Simulation summary

PBE0 run on ZrSn2PtSe8 (P2/m) finished: theoretical lowest direct bandgap = 1.635 eV
LAK run on monoclinic ScSbSe3 (P2_1/m, #11), under biaxial strain of +1.6% in the (001) plane, other dimensions fixed finished: theoretical lowest direct bandgap = 1.236 eV
DFT-PBEsol run on tetragonal ZnYAsO (P4/nmm, #129) finished: theoretical lowest direct bandgap = 1.161 eV; vs measured: band gap = 1.9 eV (optical)
DFT-PBEsol run on trigonal HgZn5Se3Te3 (P3m1, #156), in the unit cell of Cd5HgSe3Te3 (remark: doubtful: the gap is so narrow that the bands may be crossed or inverted) finished: theoretical lowest direct bandgap = 0.076 eV